r2SCAN+rVV10 run on RbCdAs (P4/nmm) finished: ρ_calc = 5.25 g/cc, energy above the convex hull of competing phases = -96 meV atom⁻¹, cohesive energy = 2.28 eV/atom
DFT-r2SCAN run on Ti5FeSb3 (P63/mcm) finished: B_0 = 122 GPa
DFT-r2SCAN run on Al2GaO6Sc (Pna21, no. 33), (1 0 0) facet finished: surface energy = 1.74 J m⁻²
r2SCAN+U run on Co2O5V (Cc, no. 9) finished: volume per atom = 10.2 A^3/atom
r2SCAN+rVV10 run on Cu2P2Pt (Pca21, no. 29) finished: ρ_calc = 9.16 g/cc, energy above the convex hull of competing phases = 67 meV atom⁻¹, cohesive energy = 4.71 eV/atom, density of states at the Fermi level = 0.21 per eV per atom
DFT-r2SCAN run on Fe5Co2Al7 (Cmmm) finished: G = 98 GPa, E = 241 GPa
r2SCAN+rVV10 run on Cu5AlO3S (P-1) finished: ρ_calc = 5.80 g/cc, energy above the convex hull of competing phases = 84 meV atom⁻¹, cohesive energy = 4.70 eV/atom
DFT-r2SCAN run on BaN2O4Zr3 (Cm, no. 8) finished: ρ_calc = 4.75 g/cc, cohesive energy = 6.83 eV/atom
r2SCAN+U run on copper(I) ferrite (R-3, no. 148) finished: volume per atom = 15.3 A^3/atom [measured: CuFeO2 (R-3m): volume = 11.41 Å³/atom (diffraction)]
r2SCAN+rVV10 run on BiCdNa (P4/nmm, no. 129) finished: volume per atom = 28.4 A^3/atom
DFT-r2SCAN run on AuCu4Ni2Pd5 (Pmma, no. 51) finished: B_0 = 177 GPa
r2SCAN+rVV10 run on BeMgTe2 (P41212, no. 92) finished: E_form = -0.66 eV/atom
r2SCAN+rVV10 run on La2FeRhTe6 (P21/m) finished: volume per atom = 27.2 A^3/atom
DFT-r2SCAN run on AlGa3Ge4Li4 (P-4m2, no. 115) finished: ρ_calc = 4.35 g/cc, energy above the convex hull of competing phases = 0 meV atom⁻¹, cohesive energy = 3.16 eV/atom
DFT-r2SCAN run on BaLaN3Sn2 (C2/m, no. 12) finished: magnetization M = 0.00 μ_B/atom
DFT-r2SCAN run on BiMnO5Si (C2/c, no. 15), (1 0 0) facet finished: surface energy = 0.67 J m⁻²